Simulation summary

DFT (PBEsol) run on HfSn (R-3m), (11-20) surface, 11.2 Å film finished: calculated bandgap = 0.00 eV
DFT (PBEsol) run on calcium copper aluminum antimonide CaCuAlSb₂ (No. 156), (112̄0) slab, 6.6-Å-thick slab finished: ionization energy = 4.02 eV
DFT (PBE) run on tin antimonide SnSb, (100)-cut slab, approximately 9 Å thick, with Ge on the outermost Sn sites finished: density of states within about 0.2 eV of the Fermi energy = 0.524 states/eV per atom
TPSS run on beryllium zinc sulfide BeZn₃S₄ (No. 215) finished: calculated bandgap = 2.89 eV
DFT (PBEsol) run on β-Si₃N₄, (0001) slab, 7.3-Å-thick slab finished: surface energy σ = 2.90 J m⁻² [experiment: Si3N4 (phase not stated): mean surface energy 1.8 J/m² (clean powder surface)]
r2SCAN meta-GGA run on IrSi, (100) film, about 8 Å thick finished: calculated bandgap = 0.00 eV
HSE06@PBE run on silver bismuth sulfide AgBiS₂ (No. 166), (112̄0) slab, 8.0-Å-thick slab finished: calculated bandgap = 1.46 eV [experiment: bulk AgBiS2 (alloy, Fm-3m): band gap 0.79 eV (photothermal deflection spectroscopy)]
SevenNet-l3i5 (machine-learned potential) run on beta-Y₂Si₂O₇ (No. 12), (110) slab, 5.4-Å-thick slab finished: surface energy σ = 1.04 J m⁻²
rev-vdW-DF2 run on SnSO₄ (No. 62), 2D sheet, 2-layer slab finished: ionization energy = 8.29 eV
PBE+D3(BJ) run on vanadium tin selenide VSnSe₄ (No. 10), 2D sheet, 2-layer slab finished: total magnetic moment per atom = 0.15 μB/atom
DFT (PBEsol) run on Ag-Cu-Sn compound Ag₅CuSn₂ (No. 11), Bi_Sn (next to 11 Ag and 1 Cu), 12.5% Bi substitution finished: length of lattice vector a = 5.924 angstrom, b = 4.688 angstrom, c = 10.19 angstrom, average nearest-neighbor distance at the 12-coordinate dopant site = 2.997 angstrom, relative change in mean atomic volume = 1.194 %
HSE06+D3(BJ) run on 4H-GaSe, Si_Ga (site 1 of 4), 12.5% Si substitution finished: calculated maximum gap around the Fermi energy = 0.296 eV, calculated energy separation between the highest filled and lowest empty states = 0.000 eV [experiment: GaSe (P63mc): band gap 2.3 eV (film, 3 layers, 77 K, scanning tunnelling spectroscopy)]
MACE-MPA-0 (machine-learned potential) run on Pd-Ni compound PdNi (No. 164), (101̄0) slab, 4.6-Å-thick slab finished: surface energy σ = 1.39 J m⁻²
rSCAN run on hafnium selenide HfSe (No. 187), (112̄0) slab, 7.0-Å-thick slab finished: CBM depth below vacuum = 3.54 eV
revPBE run on barium strontium titanium oxide BaSrTiO₄ (No. 107), (100) slab, 9.8-Å-thick slab (remark: doubtful: it includes the strain energy of another functional's geometry) finished: surface energy σ = 0.72 J m⁻²
PBE+U run on scandium copper indium oxide ScCu₂InO₄ (No. 12) finished: calculated bandgap = 1.42 eV
DFT (PBEsol) run on GeSi₂N₄ (No. 6) finished: length of lattice vector a = 7.766 angstrom, b = 2.977 angstrom, c = 7.794 angstrom, conventional unit cell angle β = 119.6 °
PW91 run on ordered Al₀.₅In₀.₅ (No. 166) (remark: doubtful: the k-mesh, or the interpolation on it, may be too coarse) finished: density of states within about 0.4 eV of the Fermi energy = 0.344 states/eV per atom
r2SCAN meta-GGA run on Ti-W compound TiW₇ (No. 10), Zr_Ti, on 1 of 4 sublattice sites finished: energy of substitution = 0.88 eV
DFT (PBE) run on ordered Ta₀.₅Nb₀.₅P (No. 44), (100) slab, 9.9-Å-thick slab finished: vacuum work function = 4.65 eV
DFT (PBEsol) run on TiSi₃O₈ (No. 10), neutral V_Ti, supercell of 48 atoms (remark: doubtful: the moment doesn't fit the electron count, so bands are partly filled on this k-mesh) finished: calculated maximum gap around the Fermi energy = 2.625 eV, calculated energy separation between the highest filled and lowest empty states = 0.000 eV
PBE+D3(BJ) run on ordered Sn₀.₅Ge₀.₅Se₂ (No. 164), In_Sn, on 1 of 4 sublattice sites finished: length of lattice vector a = 3.763 angstrom, c = 11.28 angstrom, average nearest-neighbor distance at the 6-coordinate dopant site = 2.722 angstrom, relative change in mean atomic volume = -2.335 %
r2SCAN meta-GGA run on Bi₂InSbTe₆, neutral V_Te (next to 2 Bi and 1 In) in a sheet, 20-atom supercell, elemental reference states finished: ΔE_f = 1.39 eV
DFT (PBE) run on HgGeNAs (No. 156), (112̄0) slab, 3.9-Å-thick slab finished: average nearest-neighbor distance ⟨d_NN⟩ = 2.014 angstrom, vertical distance between the film's topmost and bottommost nuclei = 2.799 angstrom, minimum nearest-neighbour distance = 1.748 angstrom